DFT results

| Compound | Space group | System | lab value | Method | Remark | Result |
|---|---|---|---|---|---|---|
| trigonal IrRu2 | P-3m1 | - | - | LAK | doubtful: it includes the strain energy of another functional's geometry | E_f 0.01 eV atom⁻¹ |
| orthorhombic ordered Co2In0.5Al0.5B2 | Cmmm | - | - | WC | - | density of states within about 0.2 eV of the Fermi energy 0.575 states/eV per atom |
| monoclinic AgLiF4 | P2_1/c | - | - | PBE+D3(BJ) | doubtful | average electron effective mass 3.32 m_e |
| orthorhombic BiCuH4 | Cmmm | pressure: 2 GPa | - | rev-vdW-DF2 | - | density of states at the Fermi energy 0.202 states/eV per atom |
| Ti3TaSi8 | Cm | +3.6% uniaxial strain along [010], other dimensions held | - | DFT (PBEsol) | - | density of states within about 0.4 eV of the Fermi energy 0.352 states/eV per atom; strain energy 17.19 meV/atom; σ (uniaxial, tension positive) 10.30 GPa |
| tetragonal V2ScYSi4S4 | I4mm | (001) in-plane biaxial strain of +1.6% | - | DFT (r2SCAN) | - | average volume per atom 16.4 Å3/atom |
| monoclinic Ti3Zr4VSi8 | Pm | - | - | DFT (PBE) | - | average volume per atom 16.2 Å3/atom |
| arsenolamprite (As) | - | pressure: 2 GPa | - | PBE+D3(BJ) | - | density of states within about 0.4 eV of the Fermi energy 0.145 states/eV per atom |
| orthorhombic Fe5TmGe | Pnma | - | - | DFT (PBE) | - | average volume per atom 13.8 Å3/atom |
| trigonal Al2GaPAs2 | P3m1 | pressure: 4.5 GPa | - | DFT (PBEsol) | - | volumetric change -5.130 % |
| orthorhombic ordered NiGe0.5Si0.5 | Pmm2 | uniaxial strain ∥ [100]: -1% | - | DFT (r2SCAN) | - | density of states within about 0.2 eV of the Fermi energy 0.285 states/eV per atom; mean Fermi velocity ⟨vF⟩ 6.201 10⁵ m/s |
| orthorhombic ordered Mg0.5Zn0.5O | Pmc2_1 | uniaxial strain ∥ [100]: +1% | Mg0.5Zn0.5O (alloy): band gap 4.5 eV (film, metastable solid solution) | AM05 | - | computed Eg 2.07 eV |
| cubic TiSrO3 | Pm-3m | uniaxially strained by +2% along [001], zero transverse strain | TiSrO3 (Pm-3m): electron mass 1.8 mₑ (roughly, a density-of-states mass, at light doping, below 9 K, from the electronic specific heat, on Nb-doped single crystals) | DFT (PBE) | - | average electron effective mass 0.60 m_e |
| CsKBr2 | P-3m1 | +0.75% biaxial strain in the (0001) plane | - | PET-OMat-S (machine-learned potential) | - | average volume per atom 44.3 Å3/atom |
| BiIn2GaSe6 | R3 | +3.6% shear strain between [11-20] and [0001] | - | PBE+D3(BJ) | doubtful | harmonic mean of the directional hole effective masses 0.566 m_e |
| cubic RuSi2 | Fm-3m | in the unit cell of CoSi2 | - | PET-OMat-S (machine-learned potential) | - | VRH shear modulus G 21.00 GPa; Young's modulus (Voigt–Reuss–Hill average) 61.78 GPa; single-crystal elastic constant C11 378.1 GPa; single-crystal elastic constant C12 348.6 GPa; single-crystal elastic constant C44 26.63 GPa |
| trigonal ordered Sc0.5Al1.5YN3 | P3m1 | - | - | DFT (PBEsol) | - | average volume per atom 13.4 Å3/atom |
| GeSi3 | P3m1 | - | - | DFT (PBE) | - | wavenumber of the lowest-lying optical phonon at the Brillouin zone centre (negative if imaginary) 88.95 1/cm |
| orthorhombic Cu2Li2NCl | Immm | (010) in-plane biaxial strain of +0.5% | - | DFT (r2SCAN) | doubtful | average electron effective mass 0.68 m_e |
| pre-perovskite TiPbO3 | - | uniaxial strain ∥ [001]: -1% | unstrained TiPbO3 (P4mm): density 7.78 g/cm³ (ceramic); unstrained TiPbO3 (I4/m): a = 12.385, c = 3.82 Å (293 K, diffraction) | DFT (PBE) | - | a 12.76 Å; cell length c 3.756 Å; ρ 6.587 g/cm^3; average distance from each atom to its closest neighbor 1.926 Å; min. Ti–1NN distance 1.777 Å; distance from titanium to the furthest atom in its first coordination sphere 1.949 Å |
| trigonal ordered Sn0.5Ge0.5S2 | P-3m1 | - | - | mBJ | - | harmonic mean of the directional hole effective masses 0.954 m_e |
| rhombohedral ZrLi8O6 | R-3 | pressure: 9 GPa | - | DFT (PBEsol) | - | average volume per atom 8.2 Å3/atom |
| monoclinic MoNbS4 | Cm | - | - | GFN1-xTB (tight binding) | doubtful: it relaxed to a cell whose proportions differ from the given one's by over 8% | density of states within about 0.2 eV of the Fermi energy 0.791 states/eV per atom; VRH shear modulus G 18.20 GPa; Young's modulus (Voigt–Reuss–Hill average) 48.62 GPa; VRH Poisson's ratio 0.336 |
| orthorhombic ordered CdBeS1.5Se0.5 | Pmm2 | - | - | PBE+D3 | doubtful | harmonic mean of the directional hole effective masses 0.460 m_e |